Simulation summary

r2SCAN+rVV10 predicts that RbTl5Br6 (C2/m) has a band gap pressure coefficient of -152 meV/GPa, a computed ∂Eg/∂(ln V) of 3.18 eV, a computed change in the smallest direct energy gap per unit volumetric strain of 3.13 eV and a hydrostatic bulk modulus of 20.9 GPa.

r2SCAN+U gives Zr2MoO6 (P-1) a band gap pressure coefficient of -0.7 meV/GPa, a computed ∂Eg/∂(ln V) of 0.16 eV, a computed change in the smallest direct energy gap per unit volumetric strain of 0.25 eV, a logarithmic volume derivative of the magnetic moment of 0.22 and a hydrostatic bulk modulus of 224 GPa.

r2SCAN+U gives Mn6(PO4)4·H2O (Cc) a band gap pressure coefficient of -4.6 meV/GPa, a computed ∂Eg/∂(ln V) of 0.48 eV, a computed change in the smallest direct energy gap per unit volumetric strain of 0.02 eV, a logarithmic volume derivative of the magnetic moment of 0.05 and a hydrostatic bulk modulus of 104 GPa.

r2SCAN+rVV10 predicts that La3MgGaSe7 (P63) has a band gap pressure coefficient of -41.7 meV/GPa, a computed ∂Eg/∂(ln V) of 2.16 eV and a hydrostatic bulk modulus of 51.8 GPa.

r2SCAN+rVV10 predicts that ThCl4 (I41/a) has a band gap pressure coefficient of 12.5 meV/GPa, a computed ∂Eg/∂(ln V) of -0.36 eV, a computed change in the smallest direct energy gap per unit volumetric strain of -0.40 eV and a hydrostatic bulk modulus of 28.5 GPa.

DFT (r2SCAN) gives Na8SnSi6O18 (R-3m) a band gap pressure coefficient of 79.5 meV/GPa, a computed ∂Eg/∂(ln V) of -9.01 eV, a computed change in the smallest direct energy gap per unit volumetric strain of -9.25 eV and a hydrostatic bulk modulus of 113 GPa.

r2SCAN+rVV10 predicts that Hg5I2 (C2/m) has a band gap pressure coefficient of -263 meV/GPa, a computed ∂Eg/∂(ln V) of 5.53 eV, a computed change in the smallest direct energy gap per unit volumetric strain of 5.46 eV and a hydrostatic bulk modulus of 21.1 GPa.

r2SCAN+rVV10 predicts that C7H8N2O3S (P-1) has a band gap pressure coefficient of -68.9 meV/GPa, a computed ∂Eg/∂(ln V) of 0.96 eV, a computed change in the smallest direct energy gap per unit volumetric strain of 0.75 eV and a hydrostatic bulk modulus of 14.0 GPa.

r2SCAN+rVV10 predicts that C10H14Cl2MnN2O2 (P-1) has a band gap pressure coefficient of -135 meV/GPa, a computed ∂Eg/∂(ln V) of 2.51 eV, a computed change in the smallest direct energy gap per unit volumetric strain of 2.51 eV, a logarithmic volume derivative of the magnetic moment of 0.00 and a hydrostatic bulk modulus of 18.6 GPa.

r2SCAN+rVV10 gives C24H22K2O12P4 (P-1) a band gap pressure coefficient of 14.5 meV/GPa, a computed ∂Eg/∂(ln V) of -0.22 eV, a computed change in the smallest direct energy gap per unit volumetric strain of -0.16 eV and a hydrostatic bulk modulus of 15.2 GPa.

DFT (r2SCAN) gives Li3Y(BO3)2 (P21/c) a band gap pressure coefficient of 63.9 meV/GPa, a computed ∂Eg/∂(ln V) of -5.57 eV, a computed change in the smallest direct energy gap per unit volumetric strain of -5.67 eV and a hydrostatic bulk modulus of 87.2 GPa.

DFT (r2SCAN) gives CuFeS2 (I-42d) a band gap pressure coefficient of -10.9 meV/GPa, a computed ∂Eg/∂(ln V) of 0.91 eV, a computed change in the smallest direct energy gap per unit volumetric strain of 0.70 eV, a logarithmic volume derivative of the magnetic moment of 0.37 and a hydrostatic bulk modulus of 83.6 GPa. Measurements on CuFeS2 (I-42d) find a bulk modulus of 77 GPa (chalcopyrite, tetragonal, 300 K, high-pressure powder neutron diffraction).

DFT (r2SCAN) gives LiGdPtSn (F-43m) a band gap pressure coefficient of 26.3 meV/GPa, a computed ∂Eg/∂(ln V) of -2.62 eV, a computed change in the smallest direct energy gap per unit volumetric strain of -2.05 eV, a logarithmic volume derivative of the magnetic moment of 0.04 and a hydrostatic bulk modulus of 99.7 GPa.

r2SCAN+rVV10 predicts that C9H7I2Mo (P-1) has a band gap pressure coefficient of -62.3 meV/GPa, a computed ∂Eg/∂(ln V) of 0.66 eV, a computed change in the smallest direct energy gap per unit volumetric strain of 0.19 eV and a hydrostatic bulk modulus of 10.5 GPa.

r2SCAN+U gives WP4O12 (C2/c) a band gap pressure coefficient of 43.3 meV/GPa, a computed ∂Eg/∂(ln V) of -1.74 eV, a computed change in the smallest direct energy gap per unit volumetric strain of -1.73 eV, a logarithmic volume derivative of the magnetic moment of -0.05 and a hydrostatic bulk modulus of 40.1 GPa.

DFT (r2SCAN) gives antifluorite Mg2C a band gap pressure coefficient of 2.2 meV/GPa, a computed ∂Eg/∂(ln V) of -0.21 eV, a computed change in the smallest direct energy gap per unit volumetric strain of -6.79 eV and a hydrostatic bulk modulus of 98.4 GPa. In experiments on it, the bulk modulus is 87 GPa (cubic).